First-principles data

Formula & Space group & System & Method & Remark & Result & measured \\
\hline
K3GaSe3 (potassium gallium selenide) & P2_1/c & - & HSE06 & - & calculated min. direct gap 3.139 eV & - \\
Mn-Ni compound MnNi3 & P-6m2 & - & PBE & - & N(E) within ~0.2 eV of EF 1.962 states/eV per atom; mean Fermi speed 1.993 10⁵ m/s; maximum atom-resolved spin moment 0.001 μ_B & MnNi3 (Pm-3m): ordered moment = 3.18 μB (powder, for Mn, ordered, W = 0.905, neutron diffraction) \\
FeLiSbO4 & Imma & - & r²SCAN & - & maximum atom-resolved spin moment 3.730 μ_B & - \\
ZrTe (zirconium telluride) & F-43m & - & MACE-MPA-0 (machine-learned potential) & - & total energy with respect to the Pnma structure 828.9 meV per atom & - \\
CaB6 & Pm-3m & -0.75% uniaxial strain along [001] & MACE-MPA-0+D3(BJ) (machine-learned potential) & - & volume 9.8 Å^3/atom & unstrained CaB6 (Pm-3m): volume = 10.17 Å³/atom (diffraction) \\
HfWO5 (hafnium tungsten oxide) & Pmm2 & +2% biaxial strain in the (001) plane, other dimensions held & r²SCAN & - & energy relative to the unstrained structure 15.87 meV per atom; mean in-plane normal stress in the tension-positive convention 8.972 GPa & - \\
WC-type NbN & P-6m2 & - & PBEsol & - & cell length a 2.929 Å; lattice constant c 2.851 Å; ρ 8.380 g/cc; nearest-neighbor distance averaged over all atoms 2.212 Å; shortest N–X distance (X in the first shell) 2.212 Å; first-shell N bond distance (max.) 2.212 Å & a = 2.95, c = 2.772 Å (WC type, N-deficient, NbN0.80-NbN0.90); NbN (phase not stated): density = 8.4 g/cm³ (298 K) \\
CuBeP (copper beryllium phosphide) & P4/nmm & - & LDA & doubtful: it includes the strain energy of another functional's geometry & formation energy from the elements -0.03 eV per atom & - \\
Ti2SiTe6 & C2/m & +1% biaxial strain in the (001) plane & PBE+D3(BJ) & - & first-shell Ti bond distance (max.) 2.791 Å; out-of-plane strain ε⊥ for the (001) orientation -0.834 % & - \\
AlBAs2 & - & 2D sheet & PBEsol & - & mean in-plane stiffness (2D Young's modulus) 72.60 N/m & - \\
CrO3 (chromium oxide) & Ama2 & -1.5% uniaxial strain along [001] & PBE+D3(BJ) & - & cell length a 5.752 Å; cell length b 8.542 Å; lattice constant c 4.711 Å; ρ 2.870 g/cc; nearest-neighbor distance averaged over all atoms 1.626 Å; shortest O–X distance (X in the first shell) 1.580 Å & CrO3 (Ama2): a = 5.743, b = 8.557, c = 4.789 Å (diffraction, on the paper's own axes); unstrained CrO3 (Ama2): density = 2.8 g/cm³ \\
GaInSeTe & Cm & - & HSE06 & - & calculated min. direct gap 1.048 eV & - \\
ordered In0.75Ga0.25N & P3m1 & -0.8% uniaxial strain along [0001] & PET-OMat-S (machine-learned potential) & - & volume 15.0 Å^3/atom & - \\
WMoO6 & - & sheet & PBEsol+U & doubtful & E_vac − E_CBM 6.73 eV & - \\
Fe-Pd-Ni compound FePdNi2 & P4/mmm & - & revTPSS & - & net spin moment 1.18 μB/atom & - \\
Sr2ZrSnO6 (strontium zirconium tin oxide) & I4/m & +1.5% biaxial strain in the (001) plane & r²SCAN & - & volume 13.9 Å^3/atom & - \\